Al4NP2Sb (space group P-4m2, tetragonal) ((110) plane strained biaxially by -1.6%) was studied in GGA-PBEsol, where its softest optical mode frequency at q = 0 (negative if unstable) equals 51.95 cm⁻¹.
Mg2La (space group Fd-3m) (on the lattice of Mg2Y) was studied in PBEsol+SOC (remark: doubtful), where its near-Fermi-level density of states (DOS, window half-width ≈ 0.2 eV) equals 0.872 states/eV per atom.
Within SevenNet-l3i5 (machine-learned potential), BaHBrCl (space group Pm, monoclinic) (external pressure of 2 GPa) is found to have a softest optical mode frequency at q = 0 (negative if unstable) of 41.52 cm⁻¹.
Within r2SCAN+D3(BJ), ordered Cs0.5Rb0.5NaTiO3 (space group Amm2, orthorhombic) (uniaxially strained by +2.4% along [100]) is found to have a calculated energy band gap of 4.02 eV.
δ1-molybdenum mononitride ([1-100]–[11-20] shear strain: +2.25%) was studied in PET-MAD-S 1.6 (machine-learned potential), where its strain energy equals 1.909 meV per atom and its shear stress equals 2.731 GPa.
Within r²SCAN, Ca2AlNbO6 (space group Fm-3m, cubic) is found to have a volume per atom of 11.3 Å3/atom.
Within BEEF-vdW, Ga6ScAlO12 (space group R-3, rhombohedral) is found to have an electron band mass of 0.27 m0.
Within HSEsol, ordered Na0.5Li0.5CuBr2 (space group I222, orthorhombic) (remark: doubtful: it relaxed to a cell whose proportions differ from the given one's by over 8%) is found to have a calculated energy band gap of 3.26 eV.
Within HISS+SOC, Mg2Cd3HgS6 (space group P3m1, trigonal) is found to have a calculated smallest direct gap of 2.302 eV.
Within PET-MAD-S 1.6 (machine-learned potential), Rb2Li2SeTe (space group P4mm) is found to have a softest optical mode frequency at q = 0 (negative if unstable) of 61.54 cm⁻¹.
ordered AlP0.25As0.5Sb0.25 (space group R3m, rhombohedral) was studied in GGA-PBEsol, where its E_form equals -0.35 eV atom⁻¹.
Within r²SCAN, NbPt3 (space group I4/mmm, tetragonal) is found to have an E_form of -0.71 eV atom⁻¹.
SrScF5 (space group P-1, triclinic) was studied in evGW0@PBEsol, where its calculated energy band gap equals 11.12 eV.
Sc3IrGa5 (space group P-62m, hexagonal) was studied in GGA-PBEsol, where its bulk elastic modulus equals 111 GPa.
wolframite indium tantalate ([100]–[010] shear strain: +2.25%) was studied in GGA-PBEsol, where its static relative permittivity equals 18.1.
Within HISS, In2BNP2 (space group Cm, monoclinic) is found to have a volume per atom of 16.7 Å3/atom.
Within r²SCAN, Na2CdSnSe4 (space group I-4, tetragonal) is found to have a volume per atom of 30.6 Å3/atom.
Within r²SCAN, tetragonal BaNi2As2 (space group I4/mmm, tetragonal) is found to have a density of 6.690 g cm⁻³, a mean nearest-neighbour distance of 2.559 Å, an a-axis length of 4.093 Å and an average Ni-site bond length (4 nearest neighbors) of 2.337 Å. Experimentally, BaNi2As2 (I4/mmm) has a = 4.144, c = 11.656 Å (single crystal, 250 K, single-crystal X-ray diffraction).
AuCd5 (space group P-62m, hexagonal) was studied in r²SCAN, where its density equals 10.44 g cm⁻³, its mean nearest-neighbour distance equals 2.991 Å, its a-axis length equals 5.375 Å, its lattice parameter c equals 4.824 Å and its average Cd-site bond length (12 nearest neighbors) equals 3.057 Å.
Al4Sb3P (space group P-43m) was studied in optB88-vdW, where its volume per atom equals 27.6 Å3/atom.
Within PET-OMat-S (machine-learned potential), KNaZn2Sb2 (space group P-3m1) is found to have a softest optical mode frequency at q = 0 (negative if unstable) of 38.07 cm⁻¹.
Al2NP (space group P-4m2) was studied in HSE, where its bulk elastic modulus equals 134 GPa.
Within HSE, Sc5InN6 (space group P-3m1, trigonal) is found to have a calculated energy band gap of 1.35 eV.
ordered Cs0.5Rb0.5CaP (space group P4mm, tetragonal) was studied in LDA, where its directionally averaged hole effective mass (harmonic mean) equals 0.711 m0.
NbPdPt (space group I4mm, tetragonal) was studied in r²SCAN, where its calculated energy band gap equals 0.00 eV.
Within r²SCAN, Au4In7Sb (space group P-43m, cubic) is found to have a softest optical mode frequency at q = 0 (negative if unstable) of 48.46 cm⁻¹.
Within r²SCAN, ordered InSb0.75P0.25 (space group Cm, monoclinic) (under uniaxial strain of +2% in the [001] direction, other dimensions fixed) is found to have a strain energy of 3.151 meV per atom and an applied uniaxial stress (σ > 0 for tension) of 1.548 GPa.
CsRbK2Au2Bi2 (space group Pm) was studied in MACE-MPA-0+D3(BJ) (machine-learned potential), where its E_form equals -0.39 eV atom⁻¹.
Within GGA-PBEsol, SrCaCdAsSb (space group Cmc21, orthorhombic) is found to have a directionally averaged hole effective mass (harmonic mean) of 0.252 m0, a G_H of 24.31 GPa, a VRH Young's modulus of 60.95 GPa, a highest Gamma-point phonon wavenumber of the calculated cell of 217.8 cm⁻¹, a ν_H of 0.254 and a v_L (polycrystal) of 3.798 km/s.
PbF2 (space group Fm-3m) was studied in GGA-PBEsol, where its bulk elastic modulus equals 77 GPa. In the lab, it shows a bulk modulus of 61 GPa (fluorite, mean cation polyhedral modulus, equals crystal's by symmetry).
ZnCAs2 (space group R-3m, rhombohedral) was studied in PBEsol+D3(BJ), where its near-Fermi-level density of states (DOS, window half-width ≈ 0.2 eV) equals 0.444 states/eV per atom and its ⟨v_F⟩ equals 7.441 10⁵ m/s.
Within r²SCAN, WTiZrSnS8 (space group P-1) (remark: without LO-TO splitting) is found to have a highest Γ-point phonon frequency of 361 cm⁻¹.